AuCuMn2Sb2 (Cm, No. 8) (+1% uniaxial strain along [001]) was studied in MACE-MPA-0 (machine-learned potential), where its cell volume per atom equals 20.9 A^3/atom. Within HSE, rock-salt cadmium(II) sulfide is found to have a computed band-gap energy of 0.89 eV. Measurements on CdS (P63mc) find a band gap of 2.42 eV. AuScSe2 (P3m1, No. 156) was studied in GGA-PBEsol, where its formation energy equals -0.90 eV atom⁻¹. Within PBE0@PBE, Ga4AlAs5 (Cm, No. 8) (-2% uniaxial strain along [010]) is found to have a computed direct band gap of 1.780 eV. When Al0.2Ga0.8As (alloy, F-43m) is measured, the band gap is 1.76 eV (film, low temperature, -400 mV bias, photocurrent onset). Within GGA-PBEsol, Y6ScInN8 (R-3m, No. 166) (-1% biaxial strain in the (10-10) plane) is found to have a computed band-gap energy of 0.29 eV. Within GW (G0W0@PBE), alpha-quartz germanium oxide is found to have a computed band-gap energy of 5.71 eV. In experiments on it, the band gap is 6.6 eV (hexagonal, quartz type). InGaP2 (Cm, No. 8) (+1.5% uniaxial strain along [100]) was studied in GFN1-xTB (tight binding), where its cell volume per atom equals 24.2 A^3/atom. trigonal tellurium (P3121, No. 152) (+0.75% biaxial strain in the (10-10) plane) was studied in GGA-PBEsol, where its lowest zone-center optical phonon frequency (negative if imaginary) equals 77.11 1/cm. A two-dimensional crystal of molybdenum(IV) telluride (MoTe2) was studied in GGA-PBEsol (remark: doubtful), where its CBM effective mass equals 0.57 m_0. Within PBE0, SbGaS2Te (Imm2, No. 44) (at 2 GPa) is found to have a computed band-gap energy of 0.99 eV. Within GGA-PBEsol, lead zirconium oxide (PbZrO3) (Amm2, No. 38) (-2% uniaxial strain along [010]) is found to have a computed direct band gap of 2.759 eV. Within GGA-PBE, Sc2TaNbO8 (P2, No. 3) (+6.75% shear strain between [010] and [100]) (remark: doubtful) is found to have a hole effective mass mh* harmonically averaged over directions of 3.612 m_0. Mo2RuN3 (Cmc21) was studied in MACE-MPA-0 (machine-learned potential), where its bulk modulus K equals 342 GPa. Within revPBE, Ge2SbAsTe5 (P3m1, No. 156) (remark: doubtful: it includes the strain energy of another functional's geometry) is found to have a formation energy of -0.05 eV atom⁻¹. MoVS2Se2 (P3m1, No. 156) was studied in PBE+D3(BJ), where its unit cell dimension a equals 3.214 Å, its unit cell dimension c equals 24.28 Å, its theoretical density equals 5.641 g/cc and its average nearest-neighbor distance equals 2.425 Å. Within GGA-PBEsol, SiGe11 (P3m1, No. 156) is found to have a theoretical density of 5.080 g/cc, an average nearest-neighbor distance of 2.439 Å, a unit cell dimension a of 3.981 Å, a unit cell dimension c of 19.69 Å and a Si-site bond length averaged over the 4 nearest neighbours of 2.422 Å.